Simulation summary

- FeNi2O4 (space group Fd-3m): DFT (PBE) (remark: doubtful) DOS within ~0.4 eV of E<sub>F</sub> 0.774 states/eV per atom
- Mn<sub>3</sub>Ir<sub>2</sub>Al<sub>3</sub> (space group P-6m2, hexagonal): TPSS DOS within ~0.4 eV of E<sub>F</sub> 0.481 states/eV per atom, maximum site-projected spin moment 3.580 μ_B
- SrCu<sub>2</sub>As<sub>2</sub> (space group I4/mmm, tetragonal), neutral N interstitial defect (N<sub>i</sub>), 25 atoms per supercell: DFT (PBEsol) DOS within ~0.4 eV of E<sub>F</sub> 0.346 states/eV per atom
- Ag<sub>3</sub>In (space group P-3m1, trigonal), neutral In antisite on the Ag site (In<sub>Ag</sub>) (next to 12 Ag), 36 atoms per supercell: DFT (PBEsol) DOS within ~0.4 eV of E<sub>F</sub> 0.309 states/eV per atom
- MnAuSb (space group F-43m), Fe substituting for Mn, 1 in 8: DFT (PBEsol) (remark: not the ground state) DOS within ~0.4 eV of E<sub>F</sub> 0.609 states/eV per atom, spin polarization near the Fermi level -49.44 %, net spin magnetization integrated over the cell 35.31 μ_B, maximum site-projected spin moment 4.138 μ_B
- ordered Hf<sub>0.5</sub>Ti<sub>0.5</sub>Si (space group Pmn2<sub>1</sub>, orthorhombic), Zr substituting for Ti (Zr<sub>Ti</sub>), 25% Zr-doped: vdW-DF2 DOS within ~0.4 eV of E<sub>F</sub> 0.338 states/eV per atom
- NbTi3Si2Ge2 (space group Pm), Ga substituting for Si (site 1 of 2), 1 in 8: r2SCAN+rVV10 DOS within ~0.4 eV of E<sub>F</sub> 0.527 states/eV per atom
- Ta<sub>4</sub>BC (space group P4/mcc, tetragonal), W substituting for Ta (W<sub>Ta</sub>), substituted fraction x = 1/16: r2SCAN meta-GGA (remark: doubtful: the cells may differ in a second way, such as a distortion that only some of them made, so their differences needn't come from the stated change) DOS within ~0.4 eV of E<sub>F</sub> 0.404 states/eV per atom
- ZnGeAs2 (space group R3m), neutral As-on-Ge antisite, 28-atom cell: DFT (PBEsol) DOS within ~0.4 eV of E<sub>F</sub> 0.211 states/eV per atom
- NiPtCo<sub>2</sub>Al<sub>8</sub> (space group P422, tetragonal): DFT-LDA DOS within ~0.4 eV of E<sub>F</sub> 0.506 states/eV per atom
- ZrTiGe2Si2 (space group F222): DFT (PBE) DOS within ~0.4 eV of E<sub>F</sub> 0.370 states/eV per atom
- Fe<sub>3</sub>Pt<sub>3</sub>SbAs<sub>2</sub> (space group P-62m, hexagonal): DFT (PBE) DOS within ~0.4 eV of E<sub>F</sub> 1.007 states/eV per atom, spin polarization near the Fermi level -56.00 %, maximum site-projected spin moment 2.667 μ_B
- ZrSnTe4, neutral Te vacancy (next to 2 Sn and 1 Zr) in a sheet, 36-atom cell: DFT (PBEsol) DOS within ~0.4 eV of E<sub>F</sub> 0.402 states/eV per atom
- Ti3SeS2 (space group P-6m2): SCAN DOS within ~0.4 eV of E<sub>F</sub> 0.292 states/eV per atom
- TaNbCN (space group Pmm2, orthorhombic): rev-vdW-DF2 DOS within ~0.4 eV of E<sub>F</sub> 0.507 states/eV per atom
- MnFe2Ni9 (space group P4/mmm), Au substituting for Ni (site 2 of 4), 11.1% Au: revTPSS DOS within ~0.4 eV of E<sub>F</sub> 0.663 states/eV per atom, spin polarization near the Fermi level -48.60 %, net spin magnetization integrated over the cell 14.63 μ_B, maximum site-projected spin moment 3.639 μ_B
- SrAu<sub>5</sub> (space group P6/mmm, hexagonal), Cs substituting for Sr (Cs<sub>Sr</sub>), 25% Cs-doped: AM05 DOS within ~0.4 eV of E<sub>F</sub> 0.349 states/eV per atom
- Hf<sub>3</sub>As<sub>2</sub> (space group C2/m, monoclinic): DFT (PBEsol) DOS within ~0.4 eV of E<sub>F</sub> 0.574 states/eV per atom
- LiTlGe (space group P6<sub>3</sub>mc, hexagonal), Sn substituting for Tl (Sn<sub>Tl</sub>), 25% Sn-doped: DFT (PBEsol) DOS within ~0.4 eV of E<sub>F</sub> 0.286 states/eV per atom
- PtAu (space group P4/mmm, tetragonal), neutral missing Au atom (v<sub>Au</sub>), 32 atoms per supercell: PW91 (remark: doubtful) DOS within ~0.4 eV of E<sub>F</sub> 0.850 states/eV per atom
- Mo2CuAl5 (space group P4/mmm), neutral B interstitial, 32-atom cell: DFT (PBEsol) DOS within ~0.4 eV of E<sub>F</sub> 0.211 states/eV per atom
- ordered CdS<sub>0.75</sub>Se<sub>0.25</sub> (space group R-3m, rhombohedral): DFT (PBEsol) DOS within ~0.4 eV of E<sub>F</sub> 0.106 states/eV per atom
- RuNiAl<sub>2</sub> (space group P4/mmm, tetragonal), Ir substituting for Ru (Ir<sub>Ru</sub>), substituted fraction x = 1/8: WC DOS within ~0.4 eV of E<sub>F</sub> 0.339 states/eV per atom
- Al<sub>3</sub>B<sub>4</sub>N<sub>6</sub>P (space group Imm2, orthorhombic): PBE+D4 DOS within ~0.4 eV of E<sub>F</sub> 0.075 states/eV per atom
- CsCl-type ScAg: revPBE DOS within ~0.4 eV of E<sub>F</sub> 0.973 states/eV per atom
- Mn<sub>3</sub>As<sub>2</sub> (space group C2/m, monoclinic): DFT-LDA DOS within ~0.4 eV of E<sub>F</sub> 1.018 states/eV per atom, spin polarization near the Fermi level -14.85 %, maximum site-projected spin moment 2.889 μ_B; vs measured: ordered moment 4.48 μB (for Mn, give or take 0.13, the largest of four Mn sites, at 3 K, by neutron diffraction, on a powder)
- Cu2Sb-type MnAlGe (space group P4/nmm, tetragonal): DFT-LDA DOS within ~0.4 eV of E<sub>F</sub> 0.596 states/eV per atom, spin polarization near the Fermi level -29.63 %, maximum site-projected spin moment 1.921 μ_B; vs measured: ordered moment 1.7 μB (Cu2Sb type, for Mn, M(I) site)
- Hf2CN (space group R-3m), P substituting for C, 12.5% P: DFT (PBE) DOS within ~0.4 eV of E<sub>F</sub> 0.232 states/eV per atom
- orthorhombic CuTe: PBEsol+D3 DOS within ~0.4 eV of E<sub>F</sub> 0.344 states/eV per atom
- romarchite (SnO), Sb substituting for Sn (Sb<sub>Sn</sub>), 25% Sb-doped: rev-vdW-DF2 DOS within ~0.4 eV of E<sub>F</sub> 0.217 states/eV per atom
- orthorhombic PdS<sub>2</sub> (space group Pbca, orthorhombic), Cl substituting for S (Cl<sub>S</sub>), substituted fraction x = 1/16: DFT-LDA DOS within ~0.4 eV of E<sub>F</sub> 0.290 states/eV per atom
- PtTe2 (space group P-3m1), I substituting for Te, 1 in 18: rSCAN DOS within ~0.4 eV of E<sub>F</sub> 0.368 states/eV per atom